When RbC8 (Fddd) is measured, the Debye temperature is 361.9 K (calorimetric, low-temperature calorimetry). With r2SCAN+D4, we obtain for RbC8 (Fddd) a longitudinal sound velocity of 9.01 km/s, a v_T of 5.42 km/s and a Debye temperature T_D of 360 K. With DFT (PBE), we obtain for TlInP2Se6 (P-1) (remark: it relaxed far from the starting structure) a formation energy per atom of -0.3 eV per atom. Calculations on Sn3Lu5 (P6_3/mcm) with HSE06, corrected for spin-orbit coupling yield a formation energy per atom of -0.8 eV per atom. In the lab, YbPO4 (I41/amd) shows a = 6.809, c = 5.964 Å (xenotime). Calculations on xenotime YbPO4 with vdW-DF2 yield an a of 7.007 angstrom and a unit-cell parameter c of 6.167 angstrom. In experiments on BiSBr (Pnma), the formation enthalpy is -168 kJ/mol (give or take 0.02, at 298 K, from decomposition pressures). With revPBE+D3, we obtain for demicheleite-(Br) (BiSBr) a formation energy per atom of -0.6 eV per atom. With hybrid DFT (HSE06), we obtain for CdCl2-type NiI2 (R-3m) (on the r2SCAN+D3 structure) (remark: on the structure from r²SCAN+D3, of the electrons alone, at long wavelengths) a RI of 2.37 and a Δn of 0.329. Calculations on chalcopyrite AlCuS2 with vdW-DF2 yield a formation energy per atom of -1.0 eV per atom. Calculations on perovskite CoRbF3 with r2SCAN+D4 (remark: the highest polar mode's) yield a long-wavelength transverse optical (TO) phonon frequency of 391 1/cm. Experiment gives Al2BeO4 (Pnma) a formation enthalpy of -2301 kJ/mol (298 K). Calculations on olivine-type Al2BeO4 with DFT (PBEsol) yield a formation energy per atom of -3.0 eV per atom. When VN (Fm-3m) is measured, the C44 is 133 GPa (film, line-focus acoustic microscopy). With PBE+D3, we obtain for rock-salt VN a C33 of 676 GPa, a C44 of 127 GPa and a C66 of 127 GPa. When InF3 (R-3c) is measured, the band gap is 8.2 eV. Calculations on InF3 (R-3c) with r2SCANh yield a calculated band-gap energy of 6.2 eV. With vdW-DF-cx, we obtain for rock-salt BaSe a C33 of 95.9 GPa, a C44 of 14.7 GPa and a C66 of 14.7 GPa. Calculations on ZrTe3O8 (Ia-3) with PBE0 (remark: of the electrons alone, at long wavelengths) yield a RI of 1.99 and a Δn of 0.000. With RPBE, we obtain for alpha-As2Te3 (remark: it relaxed far from the starting structure; from a calculation that gave no moduli) a C11 of 1.0 GPa, a C12 of 0.4 GPa, a C13 of 0.7 GPa, a C33 of 13.6 GPa, a C44 of 14.1 GPa and a C66 of 0.1 GPa. Calculations on CuSe3Br (Pmna) with B3LYP yield a C33 of 31.0 GPa, a C44 of 10.0 GPa and a C66 of 3.4 GPa. Calculations on AlNdO3 perovskite (R-3c) with r2SCANh (remark: 4f levels left out) yield a calculated direct gap E_g^dir of 5.65 eV. Measurements on Bi7O5F11 (C2) find a = 13.524, b = 5.529, c = 9.189 Å (293 K, powder X-ray diffraction, on the paper's own axes). Calculations on Bi7O5F11 (C2) with vdW-DF-cx yield an a of 13.482 angstrom, a b of 5.531 angstrom, a unit-cell parameter c of 9.188 angstrom and a lattice angle β of 95.72 °. Calculations on CuB2O4 (I-42d) with r2SCAN+rVV10 yield a site-resolved spin magnetic moment of Cu of 0.70 μ_B. With r2SCANh, we obtain for AlPd2 (Pnma) a formation energy per atom of -0.9 eV per atom. With HSEsol, we obtain for Pr2Te4O11 (C2/c) a formation energy per atom of -1.9 eV per atom. Calculations on diaspore (AlO2H) (Pnma) with B3LYP yield a C33 of 238 GPa, a C44 of 97.0 GPa and a C66 of 122 GPa. Measurements on TiTe2 (P-3m1) find a formation enthalpy of -50.9 kcal/mol. With DFT (PBE), we obtain for 1T-TiTe2 (P-3m1) a formation energy per atom of -0.7 eV per atom. Experiment gives Sn5Ba (P6/mmm) a Debye temperature of 182 K (roughly, from the low-temperature heat capacity, on a single crystal). Calculations on Sn5Ba (P6/mmm) with rev-vdW-DF2 yield a longitudinal sound velocity of 3.00 km/s, a v_T of 1.56 km/s and a Debye temperature T_D of 165 K. Experiment gives FeSi2 (Cmce) a Debye temperature of 630 K (0 K, calorimetric, heat capacity). With HSEsol, we obtain for FeSi2 (Cmce) a Debye temperature T_D of 794 K.